In the lab, unstrained SiO2 (P42/mnm) shows a highest zone-centre phonon of 966.2 cm⁻¹ (Raman). Vashishta (force field) predicts that coesite (SiO$_2$) [C2/c] (ε$_{biax}$ = -4.5% in the (001) plane) (remark: without LO-TO splitting) has a highest-frequency Γ mode without LO–TO splitting of 650 1/cm. PET-OMat-S (machine-learned potential) gives Li$_3$Au$_5$ intermetallic [P3m1] (remark: without LO-TO splitting) a highest-frequency Γ mode without LO–TO splitting of 394 1/cm. PBE gives cubic perovskite CsCaBr3 [Pm-3m] (remark: without LO-TO splitting) a highest-frequency Γ mode without LO–TO splitting of 182 1/cm. PBE gives ordered Ta$_{0.5}$Nb$_{0.5}$P [P$\bar{6}$m2] (under 16 GPa pressure) (remark: without LO-TO splitting) a highest-frequency Γ mode without LO–TO splitting of 436 1/cm. MACE-MPA-0 (machine-learned potential) gives GaBNP [P3m1] (under 10 GPa pressure) (remark: without LO-TO splitting) a highest-frequency Γ mode without LO–TO splitting of 624 1/cm. SevenNet-0 (machine-learned potential) predicts that Re$_2$TeMoO$_{12}$ [P4mm] (remark: without LO-TO splitting) has a highest-frequency Γ mode without LO–TO splitting of 897 1/cm. MACE-MPA-0 (machine-learned potential) gives Hf$_2$Si$_3$C$_5$ [R3m] (remark: without LO-TO splitting) a highest-frequency Γ mode without LO–TO splitting of 915 1/cm. PET-OMAD-S (machine-learned potential) gives In$_7$PAs$_5$Sb [R3m] (remark: without LO-TO splitting) a highest-frequency Γ mode without LO–TO splitting of 308 1/cm. As measured, InN (F-43m) has a highest zone-centre phonon of 457 cm⁻¹ (film, Raman scattering). PBEsol gives InN (indium nitride) (ε$_{biax}$ = -1.5% in the (0001) plane) (remark: without LO-TO splitting) a highest-frequency Γ mode without LO–TO splitting of 578 1/cm. optB88-vdW gives BaSrZr$_2$O$_6$ (barium strontium zirconium oxide) [Fm$\bar{3}$m] (remark: without LO-TO splitting) a highest-frequency Γ mode without LO–TO splitting of 812 1/cm. vdW-DF-cx gives Al$_2$NP [R3m] (ε$_{biax}$ = -2.4% in the (0001) plane) (remark: without LO-TO splitting) a highest-frequency Γ mode without LO–TO splitting of 640 1/cm. PBEsol predicts that NiSe (nickel selenide) [F$\bar{4}$3m] (remark: without LO-TO splitting) has a highest-frequency Γ mode without LO–TO splitting of 268 1/cm. MACE-MPA-0 (machine-learned potential) gives LaYAl$_2$O$_6$ (lanthanum yttrium aluminum oxide) [P4/mmm] (remark: without LO-TO splitting) a highest-frequency Γ mode without LO–TO splitting of 739 1/cm. r2SCAN predicts that ordered Ge$_{0.75}$Si$_{0.25}$ [P3m1] (ε$_{biax}$ = -1.5% in the (0001) plane) (remark: without LO-TO splitting) has a highest-frequency Γ mode without LO–TO splitting of 415 1/cm. r2SCAN gives YSc$_2$N$_3$ (yttrium scandium nitride) [Immm] (under 4 GPa pressure) (remark: without LO-TO splitting) a highest-frequency Γ mode without LO–TO splitting of 569 1/cm. SevenNet-l3i5 (machine-learned potential) gives Mn$_2$Ni$_4$MgSi (manganese nickel magnesium silicide) [R$\bar{3}$m] (remark: without LO-TO splitting) a highest-frequency Γ mode without LO–TO splitting of 296 1/cm. PBEsol predicts that LaZn$_2$ intermetallic [P6/mmm] (+1.5% shear, axes [1$\bar{1}$00] and [0001]) (remark: without LO-TO splitting) has a highest-frequency Γ mode without LO–TO splitting of 168 1/cm. When unstrained HgSe (F-43m) is measured, the highest zone-centre phonon is 133 cm⁻¹ (90 K, Raman scattering). PBEsol gives cinnabar-type HgSe [P3121] (+4.5% biaxial strain in the (10-10) plane) (remark: without LO-TO splitting) a highest-frequency Γ mode without LO–TO splitting of 214 1/cm. PBE+D3 predicts that In$_2$NSb [P$\bar{4}$m2] (remark: without LO-TO splitting) has a highest-frequency Γ mode without LO–TO splitting of 423 1/cm. LDA gives Ge$_2$Si [C2/m] (under 8 GPa pressure) (remark: without LO-TO splitting) a highest-frequency Γ mode without LO–TO splitting of 519 1/cm. PBEsol gives ordered Hf$_{0.5}$Ti$_{0.5}$O$_2$ [P$\bar{4}$m2] (in the HfZrO$_4$ lattice) (remark: without LO-TO splitting) a highest-frequency Γ mode without LO–TO splitting of 636 1/cm. PBE gives KLiTe (potassium lithium telluride) [P4/nmm] (ε$_{biax}$ = +1% in the (001) plane) (remark: without LO-TO splitting) a highest-frequency Γ mode without LO–TO splitting of 320 1/cm. PET-MAD-S 1.6 (machine-learned potential) predicts that B19 TiPd [Pmma] (+4.5% uniaxial strain along [010]) (remark: without LO-TO splitting) has a highest-frequency Γ mode without LO–TO splitting of 235 1/cm. MACE-MPA-0+D3(BJ) (machine-learned potential) predicts that Cd4ZnSe4Te [R3m] (remark: without LO-TO splitting) has a highest-frequency Γ mode without LO–TO splitting of 213 1/cm.